Computed values

Na3Cd2SbO6 (C2/m)
functional: r2SCAN
upper limit of the phonon spectrum: 599 cm^-1
highest zone-centre LO frequency: 598 cm^-1
first moment of the normalized phonon density of states: 295 cm^-1
Debye temperature from the first moment of the phonon density of states: 565 K
largest gap in the phonon spectrum: 10 cm^-1
ZPE: 54.8 meV atom⁻¹

K$_2$ZnO$_2$ (Ibam)
functional: r2SCAN
upper limit of the phonon spectrum: 505 cm^-1
first moment of the normalized phonon density of states: 221 cm^-1
Debye temperature from the first moment of the phonon density of states: 424 K
largest gap in the phonon spectrum: 22 cm^-1
ZPE: 41.1 meV atom⁻¹
specific isochoric heat capacity c$_v$ at T = 298 K: 0.632 J g⁻¹ K⁻¹

CaAuSb (P6$_3$/mmc)
functional: r2SCAN
remark: has imaginary modes; may be too low, without LO-TO splitting
upper limit of the phonon spectrum: 207 cm^-1

MgB$_2$O$_4$ (Pbcn)
functional: r2SCAN
upper limit of the phonon spectrum: 1595 cm^-1
first moment of the normalized phonon density of states: 615 cm^-1
Debye temperature from the first moment of the phonon density of states: 1180 K
largest gap in the phonon spectrum: 61 cm^-1
ZPE: 114.4 meV atom⁻¹
specific isochoric heat capacity c$_v$ at T = 298 K: 0.902 J g⁻¹ K⁻¹

polar orthorhombic ZrO$_2$
functional: r2SCAN
upper limit of the phonon spectrum: 792 cm^-1
highest zone-centre LO frequency: 792 cm^-1
first moment of the normalized phonon density of states: 373 cm^-1
Debye temperature from the first moment of the phonon density of states: 715 K
largest gap in the phonon spectrum: 0 cm^-1
ZPE: 69.3 meV atom⁻¹
experiment: ZrO2 (fluorite, Fm-3m): zone-centre LO phonon 680 cm⁻¹

Sr$_3$Al$_2$P$_4$ (C2/c)
functional: r2SCAN
upper limit of the phonon spectrum: 429 cm^-1
highest zone-centre LO frequency: 429 cm^-1
first moment of the normalized phonon density of states: 212 cm^-1
Debye temperature from the first moment of the phonon density of states: 406 K
largest gap in the phonon spectrum: 27 cm^-1
ZPE: 39.4 meV atom⁻¹

CHA-type SiO$_2$
functional: r2SCAN
upper limit of the phonon spectrum: 1243 cm^-1
first moment of the normalized phonon density of states: 564 cm^-1
Debye temperature from the first moment of the phonon density of states: 1083 K
largest gap in the phonon spectrum: 237 cm^-1
ZPE: 105.0 meV atom⁻¹
specific isochoric heat capacity c$_v$ at T = 298 K: 0.735 J g⁻¹ K⁻¹
experiment: SiO2 (quartz, P3121): Debye temperature 586 K (single crystal)

Ag2BeGeSe4 (I-4)
functional: r2SCAN
upper limit of the phonon spectrum: 482 cm^-1
highest zone-centre LO frequency: 480 cm^-1
first moment of the normalized phonon density of states: 173 cm^-1
Debye temperature from the first moment of the phonon density of states: 332 K
largest gap in the phonon spectrum: 145 cm^-1
ZPE: 32.1 meV atom⁻¹

YAcO2Se (P4mm)
functional: r2SCAN
upper limit of the phonon spectrum: 608 cm^-1
highest zone-centre LO frequency: 515 cm^-1
first moment of the normalized phonon density of states: 235 cm^-1
Debye temperature from the first moment of the phonon density of states: 451 K
largest gap in the phonon spectrum: 21 cm^-1
ZPE: 43.7 meV atom⁻¹

NiPS3 (R-3)
functional: r2SCAN+rVV10
upper limit of the phonon spectrum: 593 cm^-1
highest zone-centre LO frequency: 593 cm^-1
first moment of the normalized phonon density of states: 270 cm^-1
Debye temperature from the first moment of the phonon density of states: 519 K
largest gap in the phonon spectrum: 110 cm^-1
ZPE: 50.3 meV atom⁻¹
experiment: NiPS3 (layered van der Waals honeycomb, C2/m): Debye temperature 210 K (single crystal, calorimetric, specific heat)

Zr2FeNiSb2 (R3m)
functional: r2SCAN
upper limit of the phonon spectrum: 303 cm^-1
highest zone-centre LO frequency: 302 cm^-1
first moment of the normalized phonon density of states: 182 cm^-1
Debye temperature from the first moment of the phonon density of states: 350 K
largest gap in the phonon spectrum: 0 cm^-1
ZPE: 33.9 meV atom⁻¹

CaCd$_2$ (Imma)
functional: r2SCAN
upper limit of the phonon spectrum: 177 cm^-1
first moment of the normalized phonon density of states: 102 cm^-1
Debye temperature from the first moment of the phonon density of states: 196 K
largest gap in the phonon spectrum: 0 cm^-1
ZPE: 19.0 meV atom⁻¹
specific isochoric heat capacity c$_v$ at T = 298 K: 0.276 J g⁻¹ K⁻¹

BaZrWO$_6$ (P-31c)
functional: r2SCAN
upper limit of the phonon spectrum: 794 cm^-1
first moment of the normalized phonon density of states: 346 cm^-1
Debye temperature from the first moment of the phonon density of states: 664 K
largest gap in the phonon spectrum: 70 cm^-1
ZPE: 64.3 meV atom⁻¹
specific isochoric heat capacity c$_v$ at T = 298 K: 0.338 J g⁻¹ K⁻¹

Hg4CdS5 (P3m1)
functional: r2SCAN+rVV10
remark: may be too low, without LO-TO splitting
upper limit of the phonon spectrum: 295 cm^-1

SrZnO$_2$ (Pnma)
functional: r2SCAN
upper limit of the phonon spectrum: 655 cm^-1
highest zone-centre LO frequency: 655 cm^-1
first moment of the normalized phonon density of states: 269 cm^-1
Debye temperature from the first moment of the phonon density of states: 517 K
largest gap in the phonon spectrum: 0 cm^-1
ZPE: 50.1 meV atom⁻¹

Ir$_5$Sn$_7$ (I4mm)
functional: r2SCAN
upper limit of the phonon spectrum: 228 cm^-1
first moment of the normalized phonon density of states: 131 cm^-1
Debye temperature from the first moment of the phonon density of states: 251 K
largest gap in the phonon spectrum: 0 cm^-1
ZPE: 24.4 meV atom⁻¹
specific isochoric heat capacity c$_v$ at T = 298 K: 0.161 J g⁻¹ K⁻¹

SrAg$_2$Ge$_2$ (I4/mmm)
functional: r2SCAN
upper limit of the phonon spectrum: 232 cm^-1
first moment of the normalized phonon density of states: 116 cm^-1
Debye temperature from the first moment of the phonon density of states: 223 K
largest gap in the phonon spectrum: 52 cm^-1
ZPE: 21.6 meV atom⁻¹
specific isochoric heat capacity c$_v$ at T = 298 K: 0.270 J g⁻¹ K⁻¹

InSi$_{23}$ (Pm-3n)
functional: r2SCAN
upper limit of the phonon spectrum: 470 cm^-1
first moment of the normalized phonon density of states: 307 cm^-1
Debye temperature from the first moment of the phonon density of states: 590 K
largest gap in the phonon spectrum: 0 cm^-1
ZPE: 57.2 meV atom⁻¹
specific isochoric heat capacity c$_v$ at T = 298 K: 0.643 J g⁻¹ K⁻¹

TiV$_2$MoO$_6$ (R3)
functional: r2SCAN+U
upper limit of the phonon spectrum: 689 cm^-1
highest zone-centre LO frequency: 671 cm^-1
first moment of the normalized phonon density of states: 366 cm^-1
Debye temperature from the first moment of the phonon density of states: 702 K
largest gap in the phonon spectrum: 16 cm^-1
ZPE: 68.1 meV atom⁻¹

MgCr$_2$V$_2$S$_8$ (Imm2)
functional: r2SCAN
remark: may be too low, without LO-TO splitting
upper limit of the phonon spectrum: 430 cm^-1

Tb$_3$Cu$_3$Sb$_4$ (I-43d)
functional: r2SCAN
upper limit of the phonon spectrum: 205 cm^-1
first moment of the normalized phonon density of states: 125 cm^-1
Debye temperature from the first moment of the phonon density of states: 239 K
largest gap in the phonon spectrum: 8 cm^-1
ZPE: 23.2 meV atom⁻¹
specific isochoric heat capacity c$_v$ at T = 298 K: 0.209 J g⁻¹ K⁻¹

PuF$_5$ (I4/m)
functional: r2SCAN+rVV10
upper limit of the phonon spectrum: 622 cm^-1
highest zone-centre LO frequency: 621 cm^-1
first moment of the normalized phonon density of states: 251 cm^-1
Debye temperature from the first moment of the phonon density of states: 482 K
largest gap in the phonon spectrum: 170 cm^-1
ZPE: 46.7 meV atom⁻¹

SnS (P-1)
functional: r2SCAN+rVV10
upper limit of the phonon spectrum: 294 cm^-1
highest zone-centre LO frequency: 292 cm^-1
first moment of the normalized phonon density of states: 144 cm^-1
Debye temperature from the first moment of the phonon density of states: 276 K
largest gap in the phonon spectrum: 0 cm^-1
ZPE: 26.7 meV atom⁻¹
experiment: SnS (phase not stated): Debye temperature 270 K (80 K)

fingerite (Cu$_{11}$V$_6$O$_{26}$)
functional: r2SCAN
upper limit of the phonon spectrum: 990 cm^-1
highest zone-centre LO frequency: 990 cm^-1
first moment of the normalized phonon density of states: 369 cm^-1
Debye temperature from the first moment of the phonon density of states: 707 K
largest gap in the phonon spectrum: 57 cm^-1
ZPE: 68.6 meV atom⁻¹

Ni$_2$In$_3$ (P-3m1)
functional: r2SCAN
upper limit of the phonon spectrum: 222 cm^-1
first moment of the normalized phonon density of states: 137 cm^-1
Debye temperature from the first moment of the phonon density of states: 264 K
largest gap in the phonon spectrum: 0 cm^-1
ZPE: 25.6 meV atom⁻¹
specific isochoric heat capacity c$_v$ at T = 298 K: 0.259 J g⁻¹ K⁻¹

langasite-type Ba$_3$Co$_3$(TeO$_6$)(PO$_4$)$_2$
functional: r2SCAN+U
upper limit of the phonon spectrum: 1105 cm^-1
highest zone-centre LO frequency: 1091 cm^-1
first moment of the normalized phonon density of states: 388 cm^-1
Debye temperature from the first moment of the phonon density of states: 745 K
largest gap in the phonon spectrum: 230 cm^-1
ZPE: 72.2 meV atom⁻¹

RbZn4As3 (P4/mmm)
functional: r2SCAN
remark: may be too low, without LO-TO splitting
upper limit of the phonon spectrum: 237 cm^-1

Ac4Cu3MnO12 (Im-3m)
functional: r2SCAN+U
remark: has imaginary modes; may be too low, without LO-TO splitting
upper limit of the phonon spectrum: 627 cm^-1

Ca3Mo2Si3O12 (Ia-3d)
functional: r2SCAN+U
upper limit of the phonon spectrum: 1000 cm^-1
first moment of the normalized phonon density of states: 438 cm^-1
Debye temperature from the first moment of the phonon density of states: 840 K
largest gap in the phonon spectrum: 198 cm^-1
ZPE: 81.4 meV atom⁻¹
specific isochoric heat capacity c$_v$ at T = 298 K: 0.589 J g⁻¹ K⁻¹

KScH$_2$As$_2$O$_8$ (C2/c)
functional: r2SCAN
upper limit of the phonon spectrum: 3240 cm^-1
highest zone-centre LO frequency: 3240 cm^-1
first moment of the normalized phonon density of states: 566 cm^-1
Debye temperature from the first moment of the phonon density of states: 1085 K
largest gap in the phonon spectrum: 1926 cm^-1
ZPE: 105.2 meV atom⁻¹

NpOCl$_4$ (I4/m)
functional: r2SCAN+rVV10
upper limit of the phonon spectrum: 691 cm^-1
highest zone-centre LO frequency: 691 cm^-1
first moment of the normalized phonon density of states: 186 cm^-1
Debye temperature from the first moment of the phonon density of states: 357 K
largest gap in the phonon spectrum: 59 cm^-1
ZPE: 34.6 meV atom⁻¹

perovskite GdInO$_3$
functional: r2SCAN
upper limit of the phonon spectrum: 628 cm^-1
highest zone-centre LO frequency: 625 cm^-1
first moment of the normalized phonon density of states: 296 cm^-1
Debye temperature from the first moment of the phonon density of states: 568 K
largest gap in the phonon spectrum: 0 cm^-1
ZPE: 55.1 meV atom⁻¹